Calculated properties

1. Au2MoTi2 [I4/mmm]: r2SCAN mean atomic volume 16.4 Å³ per atom
2. IrRuY2 [Fm-3m]: r2SCAN formation energy -0.61 eV per atom
3. ZnY2Se4 [Fd-3m]: derived from HSE06, and from the study of doping limits (r2SCAN+rVV10, against HSE06's band edges) doping-limit window width 1.80 eV
4. Al3Si11C10N4 [P-4m2]: PBEsol bulk modulus K 220 GPa
5. Al9Fe2Ac [P6/mmm]: r2SCAN formation energy -0.29 eV per atom
6. TaO5As [P2_1/c], neutral oxygen monovacancy, in the oxygen-rich limit: r2SCAN ΔEf 2.39 eV
7. Cu2La2Te3Se [P2_1]: r2SCAN+rVV10 mean atomic volume 26.3 Å³ per atom
8. Mo2O3 [R-3c], (0001) slab, on: cation, u: Mo 1.5: r2SCAN+U with 1.5 eV on Mo adsorption energy for CO bound to a cationic metal or metalloid centre -0.79 eV, adsorption energy for H2O bound to a cationic metal or metalloid centre -0.85 eV, E_ads(CO) − E_ads(H2O) on a metal or metalloid ion 0.06 eV
9. Na3PtAg2Sn3 [Cmc21], (111) surface: r2SCAN specific surface energy 0.52 J/m2
10. W2Mo2C3 [Pmn21]: r2SCAN density ρ 12.49 g cm⁻³, signed distance to the hull of all other phases (positive above) 108 meV atom⁻¹, E_coh per atom 7.20 eV per atom, DOS at the Fermi level 0.44 per eV per atom
11. Al6ZnOs4Si [P2_1]: DD-r2SCANH with spin-orbit coupling calculated Eg 0.90 eV
12. CuRa4AsS3 [P-3m1], neutral sulfur monovacancy, in the sulfur-rich limit: r2SCAN ΔEf 4.84 eV
13. Hf7TeO16 [Pc]: r2SCAN bulk modulus K 188 GPa
14. LaYZr2S6 [P21/m]: r2SCAN density ρ 4.57 g cm⁻³, signed distance to the hull of all other phases (positive above) 56 meV atom⁻¹, E_coh per atom 5.84 eV per atom, DOS at the Fermi level 0.34 per eV per atom
15. ScLuO3 [Pnma]: r2SCAN density ρ 7.48 g cm⁻³, E_coh per atom 7.19 eV per atom
16. pyrochlore Ti2Y2O7 [Fd-3m]: HSE06 mean atomic volume 11.6 Å³ per atom; vs measured: volume 11.70 Å³/atom (293 K, diffraction)